{"formula": "Co-Pt-Cu compound CoPtCu", "sg": "P3m1", "case": "(11-20) facet, 5.3 Å thick layer", "xc": "DFT (PBEsol)", "workfunction [eV]": 4.79}
{"formula": "α-Sr2VO4(001)", "sg": "I4/mmm", "case": "18.8 Å thick layer", "xc": "DFT (r2SCAN)", "net magnetic moment μ [μ_B/atom]": 0.14}
{"formula": "Sb3GaSe4Te2", "sg": "Cm", "xc": "PBE+D3(BJ)", "enthalpy of formation [eV/atom]": -0.25}
{"formula": "Nb", "case": "slab model of the (110) surface, approximately 12 Å thick", "xc": "DFT (PBE)", "workfunction [eV]": 4.53}
{"formula": "FePdAs2Se2", "sg": "P21", "xc": "MACE-MPA-0 (machine-learned potential)", "B_0 [GPa]": 104}
{"formula": "ordered W0.5Mo0.5STe", "sg": "P-6m2", "case": "neutral Te-on-Mo antisite, 24-atom supercell, elemental reference states", "xc": "SevenNet-0 (machine-learned potential)", "remark": "doubtful: it includes the strain energy of another functional's geometry", "E_form [eV]": 2.50}
{"formula": "VCoSi", "sg": "F-43m", "xc": "DFT (r2SCAN)", "calculated band gap [eV]": 0.81}
{"formula": "Sn2Ge3S2Te3", "sg": "Cm", "case": "(010) surface, 6.2 Å film", "xc": "DFT (PBEsol)", "valence band maximum below the vacuum level [eV]": 4.53}
{"formula": "TiMoN2O2(001)", "sg": "C2/m", "case": "18.9 Å thick layer", "xc": "optB88-vdW", "remark": "doubtful: it includes the strain energy of another functional's geometry", "γ_surf [J/m^2]": 0.83}
{"formula": "tetradymite-type Sb2SeTe2", "case": "2D sheet, 1-layer-thick film", "xc": "hybrid DFT (HSE06)", "valence band maximum below the vacuum level [eV]": 5.10}
{"formula": "sodium zinc arsenide (NaZnAs)", "sg": "P4/nmm", "case": "neutral missing Zn atom, 24-atom supercell, elemental reference states", "xc": "DFT (PBE)", "remark": "doubtful: it includes the strain energy of another functional's geometry", "E_form [eV]": 1.03}
{"formula": "ordered Bi2Se1.5Te1.5", "sg": "C2/m", "xc": "PBE+D3(BJ)", "enthalpy of formation [eV/atom]": -0.31}
{"formula": "TiSnS4", "sg": "Imma", "xc": "MACE-MPA-0 (machine-learned potential)", "enthalpy of formation [eV/atom]": -0.80}
{"formula": "tin selenide (SnSe2)", "sg": "Fd-3m", "case": "(001) facet, 11.1 Å thick layer", "xc": "DFT (r2SCAN)", "valence band maximum below the vacuum level [eV]": 5.92}
{"formula": "In6P2As3Sb", "sg": "Cm", "xc": "hybrid DFT (HSE06)", "calculated band gap [eV]": 0.49}
{"formula": "Si3CGe2", "sg": "Cm", "case": "B substituting for C (site 2 of 2), 16.7% B", "xc": "DFT (PBEsol)", "electronic density of states near the Fermi level (within about 0.4 eV) [states/eV per atom]": 0.126}
{"formula": "thorium ruthenium germanide (ThRu2Ge2)", "sg": "I4/mmm", "xc": "DFT (PBEsol)", "calculated band gap [eV]": 0.00}
{"formula": "ordered Ge0.8Si0.2", "sg": "C2/m", "case": "Bi atom occupying a Ge lattice site (site 2 of 4), 1-in-24 replacement", "xc": "DFT (PBE)", "cell parameter a [angstrom]": 7.082, "lattice parameter b [angstrom]": 4.082, "length of lattice vector c [angstrom]": 16.69, "mean dopant-site bond length (CN = 4) [angstrom]": 2.741, "volume change per atom [%]": 3.203}
{"formula": "sodium rhenium oxide (NaReO4)", "sg": "I41/a", "xc": "PBE+rVV10L", "calculated widest gap in the density of states around E_F [eV]": 1.746, "calculated energy gap between occupied and unoccupied states [eV]": 1.746}
{"formula": "tantalum niobium nitride (TaNb2N3)", "sg": "R32", "case": "(10-10) facet, 4.4 Å thick layer", "xc": "DFT (PBEsol)", "mean nearest-neighbor separation [angstrom]": 2.093, "vertical distance between the film's topmost and bottommost nuclei [angstrom]": 2.784, "shortest interatomic contact [angstrom]": 2.042}
{"formula": "CdS", "sg": "P63/mmc", "case": "(11-20) surface, 11.5 Å film", "xc": "DFT (PBE)", "calculated band gap [eV]": 1.40, "experiment": "bulk CdS (wurtzite, P63mc): band gap = 2.41 eV (direct)"}
{"formula": "hafnium zirconium tin selenide (Hf2ZrSnSe8)", "case": "2D sheet", "xc": "DFT (r2SCAN)", "remark": "doubtful: it includes the strain energy of another functional's geometry", "enthalpy of mixing from the two-dimensional end members HfZrSe4 and HfSnSe4 of the same structure type [meV/atom]": 13.93}
{"formula": "ordered Sn0.5Si0.25Ge0.25O2", "sg": "Immm", "xc": "DFT (PBEsol)", "remark": "doubtful: it includes the strain energy of another functional's geometry", "enthalpy of formation [eV/atom]": -1.91}
{"formula": "α-SnS(110)", "case": "3.8 Å thick layer", "xc": "HSEsol", "calculated minimum direct band gap [eV]": 1.634, "experiment": "bulk SnS (alpha-SnS, orthorhombic Pnma): smallest direct gap = 1.3 eV (single crystal, 300 K, spectroscopic ellipsometry)"}